Computed values

Q: What does DFT (PBE) give for a sheet of WMoSe$_4$?
A: The electron effective mass is 0.46 m_0.

Q: What does MACE-MPA-0 (machine-learned potential) give for InGaSeTe (Ima2, orthorhombic) (-1% biaxial strain parallel to (001))?
A: The mean atomic volume is 29.2 Å³ per atom.

Task: estimate the DFT (PBEsol) result for rock-salt ScSe.
Answer: average DOS within approximately ±0.2 eV of the Fermi level 0.587 states/eV per atom and avg. Fermi velocity v$_F$ 6.735 10⁵ m/s

Q: What does DFT (PBEsol) give for GaAl$_3$N$_4$ (Cm, monoclinic) (ordering with Cm symmetry, 46% of pairs unlike)?
A: The mean atomic volume is 10.7 Å³ per atom.

Q: What does DFT (PBEsol) give for La$_2$MnTi$_3$O$_{10}$ (I-4m2, tetragonal)?
A: The mass density is 5.380 g/cm³, the average nearest-neighbour interatomic distance is 1.975 Å, the cell parameter a is 3.823 Å, the c is 26.88 Å and the average Mn-site bond length (4 nearest neighbors) is 2.057 Å.

Q: What does PET-MAD-S 1.6 (machine-learned potential) give for ZrP$_2$S$_6$ (Fdd2, orthorhombic) (+2.4% biaxial strain parallel to (100))?
A: The mean atomic volume is 28.7 Å³ per atom.

Q: What does DFT (PBE) give for Ti$_2$MnRu (P4/mmm, tetragonal)?
A: The mass density is 7.487 g/cm³, the average nearest-neighbour interatomic distance is 2.614 Å, the cell parameter a is 3.031 Å, the c is 6.078 Å and the average Ru-site bond length (8 nearest neighbors) is 2.655 Å.

Q: What does r2SCAN+D3(BJ) give for Sb2O3 (Fd-3m) (remark: doubtful)?
A: The average nearest-neighbour interatomic distance is 1.987 Å.

Task: estimate the Tersoff (force field) result for 51R-SiC (-1% biaxial strain parallel to (0001)).
Answer: strain energy 3.921 meV atom⁻¹ and average in-plane stress (tensile positive) -6.348 GPa

Task: estimate the MACE-MPA-0 (machine-learned potential) result for B2 TiZn.
Answer: modulus of rigidity (Hill average) 53.95 GPa, VRH-averaged elastic modulus E 138.6 GPa, second-order elastic constant C$_{11}$ 131.6 GPa, second-order elastic constant C$_{12}$ 95.05 GPa, second-order elastic constant C$_{44}$ 107.1 GPa and Poisson's ratio (Voigt–Reuss–Hill average) 0.285

Task: estimate the r2SCAN meta-GGA result for BaCuRuAs$_2$ (I-4m2, tetragonal) (+0.5% biaxial strain parallel to (001)).
Answer: cell parameter a 4.117 Å, c 12.65 Å, mass density 6.995 g/cm³, average nearest-neighbour interatomic distance 2.638 Å, d$_{min}$(Ru–first shell) 2.434 Å and maximum distance from Ru to its first-shell neighbors 2.434 Å

Task: estimate the HSE06 hybrid DFT result for matlockite-type BaFCl (P4/nmm, tetragonal).
Answer: computed direct band gap 6.816 eV

Q: What does DFT (PBE) give for SnSi$_6$ (R3m, rhombohedral)?
A: The mean atomic volume is 22.4 Å³ per atom.

Q: What does MACE-MPA-0 (machine-learned potential) give for NaHF$_2$ (R-3m, rhombohedral) (-1.2% [0001] uniaxial strain)?
A: The mean atomic volume is 12.6 Å³ per atom.
In experiments on unstrained NaHF2 (R-3m), the volume is 11.98 Å³/atom (diffraction).

Q: What does DFT (PBE) give for CsFeS2 (Immm) (+1.5% uniaxial strain along [010]) (remark: doubtful: it relaxed to a cell whose proportions differ from the given one's by over 8%)?
A: The electron effective mass is 3.20 m_0.

Q: What does r2SCAN meta-GGA give for YScAlN3 (P3m1) (+1.5% biaxial strain in the (0001) plane)?
A: The lowest q = 0 optical phonon frequency ν$_{opt}$ (minus sign if imaginary) is 142.8 cm^-1.